Calculated properties

Task: estimate the r²SCAN result for Ga₂Al₂B₃N₇ (R3m).
Answer: density 4.379 g/cm³, mean distance to the nearest neighbour 1.700 Å, lattice constant a 2.914 Å, lattice constant c 50.11 Å and mean distance from the N site to its first shell of neighbours 1.785 Å

Task: estimate the GGA-PBEsol result for face-centered cubic antimony.
Answer: density 7.715 g/cm³, mean distance to the nearest neighbour 3.334 Å, lattice constant a 4.715 Å and mean distance from the Sb site to its 12 nearest neighbours 3.334 Å
As measured, it has a = 4.61 Å (diffraction). As measured, Sb (grey, R-3m) has a density of 6.68 g/cm³ (293 K).

Task: estimate the r²SCAN result for ScAgNiGa (F-43m).
Answer: density 7.508 g/cm³, mean distance to the nearest neighbour 2.723 Å, lattice constant a 6.289 Å and shortest distance from Ag to another atom 2.723 Å

Q: What does r²SCAN give for Zr₄Pd₅In (P4/mmm)?
A: The density is 9.076 g/cm³, the mean distance to the nearest neighbour is 2.860 Å, the lattice constant a is 3.355 Å, the lattice constant c is 16.44 Å and the mean distance from the Zr site to its 8 nearest neighbours is 2.877 Å.

Task: estimate the r²SCAN result for Au₄AgGa (Cmmm).
Answer: density 15.54 g/cm³, mean distance to the nearest neighbour 2.819 Å, lattice constant a 4.103 Å, lattice constant b 11.97 Å, lattice constant c 4.201 Å and mean distance from the Ag site to its 12 nearest neighbours 2.872 Å

Task: estimate the r²SCAN result for ScPt5Ga2 (I4/mmm).
Answer: density 15.76 g/cm³, mean distance to the nearest neighbour 2.667 Å, lattice constant a 4.035 Å, lattice constant c 15.01 Å and mean distance from the Ga site to its 12 nearest neighbours 2.712 Å

Task: estimate the r²SCAN result for CrTi₃C₂N₂ (P3m1).
Answer: density 5.308 g/cm³, mean distance to the nearest neighbour 2.101 Å, lattice constant a 2.915 Å, lattice constant c 10.53 Å and mean distance from the Ti site to its 6 nearest neighbours 2.156 Å

Q: What does HSE06+D3 give for SnSSe (Pmc2₁)?
A: The density is 5.068 g/cm³, the mean distance to the nearest neighbour is 2.607 Å, the lattice constant a is 3.734 Å, the lattice constant b is 6.450 Å and the lattice constant c is 12.50 Å.

Task: estimate the GGA-PBEsol result for Ni₃Ir₂PtCu₉ (Cm).
Answer: density 12.25 g/cm³, mean distance to the nearest neighbour 2.499 Å, lattice constant a 4.501 Å, lattice constant b 7.796 Å, lattice constant c 10.37 Å and β of the conventional cell 98.30 °

Task: estimate the GGA-PBEsol result for Ni2Co2PtAl5 (C2/m).
Answer: density 7.750 g/cm³, mean distance to the nearest neighbour 2.461 Å, lattice constant a 12.43 Å, lattice constant b 4.050 Å, lattice constant c 5.032 Å and β of the conventional cell 107.0 °

Task: estimate the r2SCAN+D3(BJ) result for WTiS4 (Cm).
Answer: density 5.426 g/cm³, mean distance to the nearest neighbour 2.402 Å, lattice constant a 12.24 Å, lattice constant b 3.218 Å, lattice constant c 5.671 Å and β of the conventional cell 99.44 °

Q: What does HSE06 give for LiAlSe₂ (lithium aluminum selenide) (Pmm2)?
A: The density is 3.487 g/cm³ and the mean distance to the nearest neighbour is 2.435 Å.

Q: What does HSE06 give for AsNO (I2₁2₁2₁)?
A: The density is 3.857 g/cm³, the mean distance to the nearest neighbour is 1.729 Å, the lattice constant a is 4.813 Å, the lattice constant b is 5.116 Å, the lattice constant c is 7.340 Å and the mean distance from the As site to its 4 nearest neighbours is 1.733 Å.

Q: What does r²SCAN give for LaScPd2InGa (Cm)?
A: The density is 7.545 g/cm³ and the mean distance to the nearest neighbour is 2.801 Å.

Task: estimate the HSE06 result for Au₂MoO₄ (Fd3̄m).
Answer: density 8.658 g/cm³, mean distance to the nearest neighbour 1.988 Å, lattice constant a 9.472 Å and mean distance from the Au site to its 6 nearest neighbours 2.544 Å

Q: What does r²SCAN give for HfTiRuFe (P4mm)?
A: The density is 10.73 g/cm³, the mean distance to the nearest neighbour is 2.650 Å, the lattice constant a is 3.099 Å, the lattice constant c is 6.179 Å and the mean distance from the Fe site to its 14 nearest neighbours is 2.846 Å.

Q: What does HSE06 give for AgAlPbSe4 (I-4)?
A: The density is 5.467 g/cm³, the mean distance to the nearest neighbour is 2.472 Å, the lattice constant a is 6.060 Å, the lattice constant c is 10.88 Å and the mean distance from the Pb site to its 4 nearest neighbours is 2.644 Å.

Q: What does r²SCAN give for MgTaRuPt (F-43m)?
A: The density is 13.32 g/cm³, the mean distance to the nearest neighbour is 2.728 Å, the lattice constant a is 6.300 Å and the mean distance from the Pt site to its 8 nearest neighbours is 2.728 Å.

Task: estimate the r²SCAN result for La₄Sn₃ (R3̄).
Answer: density 6.328 g/cm³, mean distance to the nearest neighbour 3.247 Å, lattice constant a 14.05 Å, lattice constant c 8.398 Å and mean distance from the Sn site to its 14 nearest neighbours 3.911 Å

Task: estimate the r²SCAN result for Mg₂TiS₄ (P3̄m1).
Answer: density 2.550 g/cm³, mean distance to the nearest neighbour 2.356 Å, lattice constant a 7.436 Å, lattice constant c 6.111 Å and mean distance from the Ti site to its 4 nearest neighbours 2.269 Å

Task: estimate the HSE06+D3 result for Xe (xenon) (P6₃/mmc).
Answer: density 3.036 g/cm³, mean distance to the nearest neighbour 4.662 Å, lattice constant a 4.662 Å, lattice constant c 7.633 Å and shortest distance from Xe to another atom 4.662 Å
Experimentally, Xe (P63/mmc) has a = 4.34 Å (film, 26 K). Experimentally, Xe (fcc, Fm-3m) has a density of 3.77 g/cm³.

Task: estimate the GGA-PBEsol result for Sc8Ru2ZnHg (I4/mmm).
Answer: density 5.694 g/cm³, mean distance to the nearest neighbour 2.834 Å, lattice constant a 4.515 Å, lattice constant c 23.69 Å and mean distance from the Hg site to its 8 nearest neighbours 2.947 Å

Q: What does r²SCAN give for Ta7V (R-3m)?
A: The density is 15.58 g/cm³, the mean distance to the nearest neighbour is 2.796 Å, the lattice constant a is 4.625 Å, the lattice constant c is 22.74 Å and the mean distance from the V site to its 8 nearest neighbours is 2.807 Å.

Q: What does GGA-PBEsol give for CrNiPd₆ (P4/mmm) (remark: not the ground state; doubtful)?
A: The density is 11.23 g/cm³, the mean distance to the nearest neighbour is 2.693 Å, the lattice constant a is 5.389 Å, the lattice constant c is 3.813 Å and the mean distance from the Ni site to its 12 nearest neighbours is 2.694 Å.